[HSE06] RhRuBa2Ge2 (#115), under uniaxial strain of +0.5% in the [100] direction: average volume per atom = 29.2 A^3/atom
[RS-DDH] zinc-blende ZnTe, under uniaxial strain of +1.2% in the [110] direction: computed minimum direct band gap = 1.973 eV [expt.: unstrained ZnTe (F-43m): band gap 2.26 eV]
[r2SCAN] Ni2GeO4 (#227), -2% (001) biaxial strain: computed band gap Eg = 2.17 eV
[GAM] Pb4GaZnCo6 (#191) (remark: doubtful): average volume per atom = 19.0 A^3/atom
[PBEsol] Ni3W (#223) (remark: without LO-TO splitting): ω_max(Γ) = 422 cm-1
[HSE06] Nb2V3Fe (R-3m), +3% biaxial strain in the (0001) plane (remark: without LO-TO splitting): ω_max(Γ) = 405 cm-1
[r2SCAN] Bi2FeBa3O9 (#164), 3 GPa: total magnetic moment per atom = 0.30 μB/atom
[PET-OMAD-S (machine-learned potential)] InGa2Al3As4Sb2 (Cm): frequency of the lowest Γ-point optical mode (negative values denote imaginary frequencies) = 39.26 cm-1
[BEEF-vdW] Cd2GaAlZn4Ba2 (#38): density of states within about 0.2 eV of the Fermi energy = 0.535 states/eV per atom
[PBEsol] NbTa5C3 (#156): frequency of the lowest Γ-point optical mode (negative values denote imaginary frequencies) = 59.04 cm-1, 300 K lattice-scattering resistivity in the basal plane = 17.71 μΩ-cm, c-axis electron-phonon resistivity at 300 K = 15.41 μΩ-cm, electron-phonon interaction constant lambda = 0.181, conduction-electron mean free path at 300 K = 16.62 nm
[HSE06] CdPbSSe (#156), fixed PbHgSSe cell: computed band gap Eg = 2.02 eV
[optPBE-vdW] InOsO4 (#14) (remark: doubtful): formation energy from the elements = -1.35 eV/atom